DFT results

## Hg4Mg2SeTe5 [Cm, No. 8]
HSE06 results
calculated band gap: 0.9 eV

## LaCuS2 [P3m1], +2.25% shear strain between [0001] and [1-100]
optB88-vdW results
calculated band gap: 1.6 eV

## MgS [P42/mnm], +2% biaxial strain in the (110) plane
PBEsol results
calculated band gap: 3.1 eV

## Ge2Zr [Fddd, No. 70], fixed TaGe2 cell
HSEsol+SOC results
calculated band gap: 0.0 eV
experiment: unstrained Ge2Zr (oC12 (ZrSi2), Cmcm): band gap = 0 eV (a metal, no gap)

## TiRh3In2 [P4/mmm]
HSE06 results
calculated band gap: 0.0 eV

## A15 IrMo3, 5 GPa
HSEsol results
calculated band gap: 0.0 eV
experiment: IrMo3 (Pm-3n) at ambient pressure: band gap = 0 eV (a metal, no gap)

## CsNa2BiBr6 [R3], +2.4% biaxial strain in the (0001) plane, other dimensions held
r2SCANh results
calculated band gap: 4.5 eV

## 1T-HfSe2, +1% strain applied along the [0001] axis
SCAN+rVV10 results
remark: doubtful: the pseudopotential, basis or grid may have caused an error
calculated band gap: 0.7 eV
experiment: unstrained HfSe2 (1T octahedral layered, P-3m1): band gap = 1.13 eV

## ordered In0.2Ga0.8P0.4As0.6 [R3m, No. 160]
r2SCAN+rVV10 results
calculated band gap: 1.0 eV

## Nb3Zn [Pm-3m, No. 221], fixed Zr3Zn cell
SG4 results
calculated band gap: 0.0 eV

## BaNiBiO6 [P312], on the lattice of BaPtBiO6
HSE06 results
calculated band gap: 0.0 eV

## CuMo3Nb3Ru [Pmm2, No. 25]
HSEsol results
calculated band gap: 0.0 eV

## AgAuIn2Zr8 [C2/m, No. 12], under biaxial strain of +3% in the (001) plane
HISS+SOC results
calculated band gap: 0.0 eV

## BaCaO6SrW [F-43m, No. 216], fixed BaSrCaSeO6 cell
r²SCAN results
calculated band gap: 3.4 eV

## AgHf2NZr [P4/mmm, No. 123]
HSE06 results
calculated band gap: 0.0 eV

## CLaNi2P [Cmcm, No. 63], fixed LaNi2PN cell
PBEsol results
calculated band gap: 0.0 eV

## MgN2Sn [Cm, No. 8]
vdW-DF2 results
calculated band gap: 0.3 eV
experiment: MgN2Sn (alloy, Fm-3m): band gap = 2.3 eV

## Bi2GeSb2Te7 [P-3m1]
HSE06 results
calculated band gap: 0.7 eV

## SrAg6F8 [R-3]
B3LYP results
calculated band gap: 2.8 eV

## ordered In0.75Al0.25P0.75Sb0.25 [Cm, No. 8]
HISS results
calculated band gap: 1.2 eV

## AsCdISr [R-3m, No. 166], fixed SrZnAsI cell
HISS results
calculated band gap: 2.3 eV

## HfMo2N4Nb [P3m1, No. 156]
r²SCAN results
calculated band gap: 0.0 eV

## trigonal Bi2Br9Cs3, under biaxial strain of -3% in the (0001) plane
evGW0@r2SCAN results
remark: doubtful: the step to a band edge, which was taken from another method's bands, may not hold here
calculated band gap: 4.3 eV
experiment: Bi2Br9Cs3 (P-3m1): optical gap = 2.84 eV (at the exciton peak, at room temperature, by spectroscopic ellipsometry, on a single crystal)

## ScAl3N4 [Amm2]
HISS results
calculated band gap: 5.1 eV

## GaAlN2 [P4/nmm], +4.5% shear strain between [110] and [001]
LDA results
calculated band gap: 1.7 eV

## STeTl [P1, No. 1]
r²SCAN results
calculated band gap: 1.1 eV

## As7NSi4 [R3, No. 146]
HSE06 results
calculated band gap: 0.0 eV

## BaMgSe4Ti [P4/nbm, No. 125]
PBEsol results
calculated band gap: 1.8 eV

## AgHf4N2Sn [P-6m2, No. 187]
HSE06 results
calculated band gap: 0.0 eV

## B2GaP3 [Imm2, No. 44]
HSE06 results
calculated band gap: 1.2 eV

## Cl3CsK2 [P-3m1, No. 164]
MGGAC results
calculated band gap: 6.3 eV

## AsN3Zn2 [Cmc2_1, No. 36]
HSE06 results
calculated band gap: 3.0 eV